DFT results

Crystal & Space group & System & Functional & Remark & Result & lab value \\
\hline
BaHfAs$_{2}$ & P6$_{3}$/mmc & - & SevenNet-l3i5 (machine-learned potential) & - & C44 37.56 GPa; polycrystalline Poisson's ratio ν (Hill average) 0.310; longitudinal sound velocity v$_{l}$ (polycrystalline) 3.917 km s⁻¹; polycrystalline transverse sound velocity 2.054 km s⁻¹; Θ$_{D}$ (elastic) 227.9 K & - \\
MnFeGe & Pmmn & +2.4% biaxial strain in the (001) plane, other dimensions held & MACE-MPA-0 (machine-learned potential) & - & strain energy 13.90 meV/atom; average of the two in-plane principal stresses (tension taken as positive) 6.541 GPa & - \\
C$_{4}$H$_{6}$Cl$_{10}$Ge$_{4}$ & P$\bar{1}$ & -1% uniaxial strain parallel to [010] & rVV10 & - & mean atomic volume 18.9 A^3/atom & - \\
ordered In$_{0.5}$Ga$_{0.25}$Al$_{0.25}$N & Amm2 & +1% uniaxial strain parallel to [100] & r²SCAN & - & median ħω of optical transitions 6.626 eV; strain energy 0.828 meV/atom; uniaxial stress (+ tensile, − compressive) 2.152 GPa & - \\
Y$_{2}$ZnIn & Fm$\bar{3}$m & - & PBEsol & - & mean atomic volume 23.7 A^3/atom & - \\
CuScSe2 & P3m1 & - & HSEsol & - & calculated E$_{gap}$ 1.51 eV & - \\
Ti$_{3}$Sn & Pm$\bar{3}$m & - & rSCAN & doubtful & mean Fermi speed 2.039 10⁵ m/s & - \\
La$_{2}$CI$_{2}$ & P$\bar{3}$m1 & - & rev-vdW-DF2 & - & C33 40.03 GPa; C44 8.57 GPa; polycrystalline Poisson's ratio ν (Hill average) 0.281 & - \\
Sr$_{5}$LaN$_{4}$ & C2/m & - & PET-MAD-S 1.6 (machine-learned potential) & without LO-TO splitting & maximum zone-center phonon frequency (no LO-TO splitting) 428 1/cm & - \\
C$_{4}$H$_{20}$Cl$_{6}$Ir$_{2}$O$_{6}$ & P$\bar{1}$ & +1.5% uniaxial strain parallel to [100] & HSE06+D3 & - & lattice constant a 7.233 angstrom; lattice parameter b 7.420 angstrom; unit-cell parameter c 8.546 angstrom; mass density 2.977 g/cc; mean nearest-neighbor separation 1.286 angstrom; smallest first-neighbour distance of carbon 1.080 angstrom & C4H20Cl6Ir2O6 (P-1): a = 7.144, b = 7.488, c = 8.636 Å (single crystal, 100 K, single-crystal X-ray diffraction, on the paper's own axes) \\
Ta$_{5}$WCo$_{6}$ & Immm & in the unit cell of Ta$_{5}$WMo$_{6}$ & HSE06 & - & calculated E$_{gap}$ 0.00 eV & - \\
Ni$_{2}$MnTaO$_{6}$ & R3 & - & HSE06 & - & magnetization M 0.40 μ_B/atom & - \\